Simulation summary

## rhombohedral ordered Sc0.8Ga0.2N (space group R-3m)
DFT (PBE) results
volume: 11.1 Å³/atom

## rhombohedral ordered MgS0.5Se0.5 (space group R3m)
DFT-LDA results
calculated widest gap near the Fermi level: 2.313 eV
calculated gap between filled and empty levels: 2.313 eV

## rhombohedral CoPt (space group R-3m)
rev-vdW-DF2 results
density of states within about 0.2 eV of the Fermi level: 1.033 states/eV per atom
mean Fermi velocity: 3.999 10⁵ m/s
spin polarisation near the Fermi level: -62.71 %
largest spin moment on one atom: 1.811 μB
measured: CoPt (CuAuI type, P4/mmm): ordered moment 1.6 μB (for Co, atomically ordered)

## orthorhombic Ge5Si (space group Imm2), (100) surface, d_slab = 6.1 Å, hydrogen termination
DFT (PBE) results
distance between the film's outermost nuclei other than H: 3.973 Å
shortest distance between two atoms other than H: 2.413 Å

## trigonal ordered Mg0.5Cd0.5Te (space group P3m1), (11-20) surface, 6.9 Å thick film
r2SCAN meta-GGA results
electron affinity: 3.25 eV

## gallium(II) sulfide, atomically thin sheet
DFT (PBE) results
electron affinity: 3.95 eV

## orthorhombic TiPtSi (space group Pnma), (010) surface, 9.5 Å thick film
MACE-MPA-0+D3(BJ) (machine-learned potential) results
surface energy: 2.95 J/m2

## hexagonal ordered W0.5Mo0.5Sb (space group P-6m2)
PET-OMat-S (machine-learned potential) results
volume: 20.1 Å³/atom

## hexagonal ordered Mg0.5Zn0.5Se (space group P63mc), (10-10) surface, 7.2 Å thick film
DFT (PBE) results
calculated smallest direct gap: 1.632 eV

## monoclinic HfTi2N3 (space group P2/m), neutral point defect V_N (site 3 of 4), 24-atom simulation cell
r2SCAN+SOC results
density of states within about 0.4 eV of the Fermi level: 0.404 states/eV per atom

## Si4GeC3 (space group P-43m)
DFT (PBEsol) results
density: 3.617 g/cm³
mean distance to the nearest neighbour: 1.995 Å
lattice constant a: 4.664 Å
mean distance from Ge to its 4 nearest neighbours: 2.212 Å
mean distance from C to its 4 nearest neighbours: 1.964 Å

## trigonal ordered Mg0.25Zn0.75S0.5Se0.5 (space group P3m1), point defect In_Zn (next to 4 Se), 1/12 substitution
DFT-LDA results
remark: doubtful: the moment doesn't fit the electron count, so bands are partly filled on this k-mesh
net spin moment of the cell: 0.653 μB
largest spin moment on one atom: 0.104 μB

## In2Te3 (space group R-3m)
PBE+D3(BJ) results
volume: 29.7 Å³/atom
measured: In2Te3 (F-43m): volume 35.18 Å³/atom (diffraction)

## TaW3Ag (space group Cm), (010) surface, 4.6 Å film
DFT (PBEsol) results
mean distance to the nearest neighbour: 2.630 Å
distance between the film's outermost nuclei: 3.145 Å
shortest distance between two atoms: 2.586 Å

## Li4Mg3Cd (space group R-3m), neutral Mg vacancy (8-fold site), 32-atom cell, from the pure elements
r2SCAN meta-GGA results
remark: doubtful: it includes the strain energy of another functional's geometry
formation energy: 0.68 eV

## monoclinic ordered Hf0.5Ti0.5Si (space group P21/m), (010) surface, 3.7 Å thick film
DFT-LDA results
density of states within about 0.2 eV of the Fermi level: 0.748 states/eV per atom